- Cs5RbBr6 in P2/m, -1.6% uniaxial strain along [100]: PW91 calculated smallest direct gap 4.405 eV
- ferroelectric LiTaO3 in R3c: HSE06@PBE calculated smallest direct gap 5.683 eV; vs observed: smallest direct gap = 4.9 eV (298 K)
- B4 MgO, +3% shear strain between [11-20] and [1-100]: GW (G₀W₀@PBEsol) calculated smallest direct gap 5.712 eV; vs observed: unstrained MgO (Fm-3m): band gap = 7.8 eV
- 6H-CdI2 in P-3m1, +3% biaxial strain in the (0001) plane, other dimensions held: PBE+D3(BJ) calculated smallest direct gap 2.251 eV; vs observed: CdI2 (P63mc): smallest direct gap = 3.8 eV (at an unstated temperature, by optical reflectivity, on a single crystal)
- Al₅InAs₆ in P3m1, trigonal, +3.6% shear strain between [1-100] and [11-20]: GW (G₀W₀@PBE) calculated smallest direct gap 1.761 eV
- TaPb₂BiO₆ in Amm2, orthorhombic: DFT-HSE06 calculated smallest direct gap 2.830 eV
- Al₃As₃N₈ in Pm, monoclinic: DFT-PBEsol calculated smallest direct gap 1.074 eV
- HfY₂GeO₇ in Cm, monoclinic, at 2.5 GPa: DFT-PBE calculated smallest direct gap 2.218 eV
- GaInN₂ in P3m1, trigonal: GW (G₀W₀@LDA) calculated smallest direct gap 0.820 eV; vs observed: In0.5Ga0.5N (alloy, wurtzite, P63mc): band gap = 1.75 eV (film, 295 K, optical absorption)
- AlGaInAs₃ in Imm2, orthorhombic, -1% uniaxial strain along [010]: DFT-PBE calculated smallest direct gap 0.275 eV
- Ge₄S₂SeTe in Pm, monoclinic, +2% biaxial strain in the (001) plane: HSE06@PBE calculated smallest direct gap 1.300 eV
- CdSn3O4 in P4mm: DFT-HSE06 calculated smallest direct gap 1.865 eV
- SbAlSe2Te in R3m, on the lattice of SbGaSe2Te: HSE03 calculated smallest direct gap 0.464 eV
- AlGaO₃ in Pmn2₁, orthorhombic, -1% biaxial strain in the (001) plane: HSE06@PBE calculated smallest direct gap 4.355 eV; vs observed: AlGaO3 (alloy, R-3c): band gap = 6.45 eV (film, XPS energy-loss onset)
- Li2GaAlO4 in C2/m, +3% biaxial strain in the (010) plane: HSE06@PBE calculated smallest direct gap 6.322 eV
- SiO₂ in C222₁, orthorhombic, +1% uniaxial strain along [001]: HSE06@PBE calculated smallest direct gap 7.500 eV; vs observed: unstrained SiO2 (P42/mnm): optical gap = 8.75 eV (single crystal, 290 K, optical absorption threshold)
- GeBi₂Te₄, two-dimensional structure, +1% biaxial strain in its plane: DFT-PBE calculated smallest direct gap 0.544 eV
- TlCsP₂S₆ in Imm2, orthorhombic, -2.4% biaxial strain in the (100) plane: DFT-PBE calculated smallest direct gap 1.672 eV
- ScGe2SbS5, sheet, -1% biaxial strain in its plane: DFT-PBEsol calculated smallest direct gap 0.890 eV
- AlGaIn₂O₆ in P-6m2, hexagonal, -3% biaxial strain in the (0001) plane: GW (G₀W₀@PBE) calculated smallest direct gap 3.731 eV
- InSe, two-dimensional structure: DFT-HSE06 calculated smallest direct gap 2.639 eV
- BiLiGe₂O₆ in P4/mmm, tetragonal, at 12 GPa: DFT-r2SCAN calculated smallest direct gap 3.679 eV
- TaAlBa₂O₆ in P4/mmm, tetragonal, on the lattice of Sr2AlTaO6: DFT-PBEsol calculated smallest direct gap 1.137 eV
- ZnCdSe₂ in R3m, rhombohedral, on the lattice of MgZnSe2: HSE06@PBE calculated smallest direct gap 1.722 eV; vs observed: unstrained ZnCdSe2 (alloy, F-43m): band gap = 2.1 eV (experimental value quoted from Adachi's 2009 compilation)